DFT results

1. rhombohedral ZnPrLi4Sb3 in R3m: r2SCAN+rVV10 cell volume per atom 22.6 Å³/atom
2. hexagonal W2Li2P3Cl in P63/mmc: r2SCAN meta-GGA cell volume per atom 15.3 Å³/atom
3. tetragonal PbPd6Nd in P4/mmm: r2SCAN meta-GGA cell volume per atom 17.5 Å³/atom
4. LaSeF in P63/mmc: HSE06 hybrid DFT cell volume per atom 21.1 Å³/atom
5. Fe3Ti5O12 in P1: r2SCAN+U cell volume per atom 10.7 Å³/atom
6. triclinic C20Sb3O2F5 in P1: r2SCAN meta-GGA cell volume per atom 14.0 Å³/atom
7. monoclinic Tc3Nb3Cs2S6 in Pm: r2SCAN meta-GGA cell volume per atom 24.6 Å³/atom
8. hexagonal Ni9Fe3Li2Si4P3 in P-6: r2SCAN meta-GGA cell volume per atom 11.9 Å³/atom
9. tetragonal Zn2CdMgTe4 in I-4: r2SCAN+rVV10 cell volume per atom 30.9 Å³/atom
10. monoclinic In2BaO4 in P21/m: r2SCAN meta-GGA cell volume per atom 16.4 Å³/atom; vs lab value: In2BaO4 (P21/c): volume = 14.68 Å³/atom (diffraction)
11. tetragonal FeKRb2F5 in P4/nmm: r2SCAN+U cell volume per atom 18.1 Å³/atom
12. tetragonal Li4SnS4 (lithium orthothiostannate) in I41/a: r2SCAN meta-GGA cell volume per atom 19.3 Å³/atom
13. monoclinic Ru3ThSr4O12 in P21/c: r2SCAN meta-GGA cell volume per atom 13.4 Å³/atom
14. monoclinic Au2CsF7 in C2/c: r2SCAN meta-GGA cell volume per atom 18.9 Å³/atom
15. kesterite copper cadmium germanium sulfide: HSE06 hybrid DFT cell volume per atom 20.2 Å³/atom; vs lab value: Cu2CdGeS4 (Pmn21): volume = 19.85 Å³/atom (diffraction)
16. tetragonal Ti4H5 in P-42m: r2SCAN meta-GGA cell volume per atom 9.0 Å³/atom
17. tetragonal AlCuNi6 in P4/mmm: r2SCAN meta-GGA cell volume per atom 10.8 Å³/atom
18. wurtz-kesterite ZnLi2GeSe4: HSEsol cell volume per atom 22.9 Å³/atom; vs lab value: volume = 23.15 Å³/atom (296 K, diffraction)
19. tetragonal YB4 (yttrium tetraboride) in P4/mbm, ISPIN = 1: r2SCAN meta-GGA cell volume per atom 10.1 Å³/atom; vs lab value: YB4 (P4/mbm): volume = 10.16 Å³/atom (diffraction)
20. tetragonal ThAsSe in P4/nmm: r2SCAN meta-GGA cell volume per atom 24.4 Å³/atom
21. rhombohedral ZnNi2CoGe in R3m: r2SCAN meta-GGA cell volume per atom 11.7 Å³/atom
22. orthorhombic ZrAs2 (zirconium diarsenide) in Pnma: DFT (PBE) cell volume per atom 19.4 Å³/atom; vs lab value: volume = 18.87 Å³/atom (diffraction)
23. monoclinic Cr3KSe3S2 in C2/m: DFT (PBE) cell volume per atom 21.0 Å³/atom
24. cubic AlIrTiMg in F-43m: r2SCAN meta-GGA cell volume per atom 15.0 Å³/atom